{"formula": "ordered Mg0.25Hg0.75S", "sg": "No. 215", "xc": "rSCAN", "directionally averaged hole effective mass (harmonic mean) [m_e]": 0.277}
{"formula": "Ruddlesden–Popper Cd2F7K3", "xc": "r²SCAN", "remark": "doubtful", "directionally averaged hole effective mass (harmonic mean) [m_e]": 1.315}
{"formula": "BeHgMgS3", "sg": "No. 44", "xc": "MGGAC", "directionally averaged hole effective mass (harmonic mean) [m_e]": 0.644}
{"formula": "brownmillerite-type Al2Ca2O5", "case": "at 2 GPa", "xc": "GGA-PBEsol", "remark": "doubtful", "directionally averaged hole effective mass (harmonic mean) [m_e]": 1.280}
{"formula": "GeO4Zr", "sg": "No. 125", "case": "+2% biaxial strain in the (001) plane, other dimensions held", "xc": "r²SCAN", "remark": "doubtful", "directionally averaged hole effective mass (harmonic mean) [m_e]": 2.223}
{"formula": "O7Sb2Zn2", "sg": "No. 12", "case": "+2.4% uniaxial strain along [001]", "xc": "HSE", "remark": "doubtful", "directionally averaged hole effective mass (harmonic mean) [m_e]": 2.945}
{"formula": "AuLuS3Sn", "sg": "No. 63", "xc": "GGA-PBEsol", "directionally averaged hole effective mass (harmonic mean) [m_e]": 0.364}
{"formula": "C28H12F4N4O2S2", "sg": "No. 2", "case": "at 4 GPa", "xc": "HSEsol", "remark": "doubtful", "directionally averaged hole effective mass (harmonic mean) [m_e]": 1.044}
{"formula": "2H-Se2W", "case": "+2.25% shear strain between [1-100] and [11-20]", "expt.": "Se2W (monolayer, P63/mmc): hole mass 0.45 m_e (monolayer, temperature dependence of Shubnikov-de Haas oscillation amplitude)", "xc": "rev-vdW-DF2", "directionally averaged hole effective mass (harmonic mean) [m_e]": 0.896, "median optical transition energy [eV]": 3.995, "total energy per atom referenced to zero strain [meV per atom]": 2.500, "shear stress [GPa]": 1.725}
{"formula": "hcp Ar", "xc": "HSE06+D3", "remark": "doubtful", "directionally averaged hole effective mass (harmonic mean) [m_e]": 3.725}
{"formula": "ordered Ta0.25Nb0.75N", "sg": "No. 8", "xc": "r²SCAN", "directionally averaged hole effective mass (harmonic mean) [m_e]": 0.187}
{"formula": "AgAuH6Rb2", "sg": "No. 139", "xc": "GGA-PBEsol", "directionally averaged hole effective mass (harmonic mean) [m_e]": 0.292}
{"formula": "CaO8P2Zr", "sg": "No. 12", "xc": "GGA-PBEsol", "remark": "doubtful", "directionally averaged hole effective mass (harmonic mean) [m_e]": 3.391}
{"formula": "CdClI", "sg": "No. 11", "case": "+2.4% uniaxial strain along [001]", "xc": "rev-vdW-DF2", "directionally averaged hole effective mass (harmonic mean) [m_e]": 0.680, "total energy per atom referenced to zero strain [meV per atom]": 1.901, "uniaxial stress σ (positive in tension) [GPa]": 0.809}
{"formula": "GeO8Zr3", "sg": "No. 121", "case": "at 4.5 GPa", "xc": "r²SCAN", "directionally averaged hole effective mass (harmonic mean) [m_e]": 1.954}
{"formula": "HfO2", "sg": "No. 205", "xc": "MVS", "remark": "doubtful", "directionally averaged hole effective mass (harmonic mean) [m_e]": 1.310}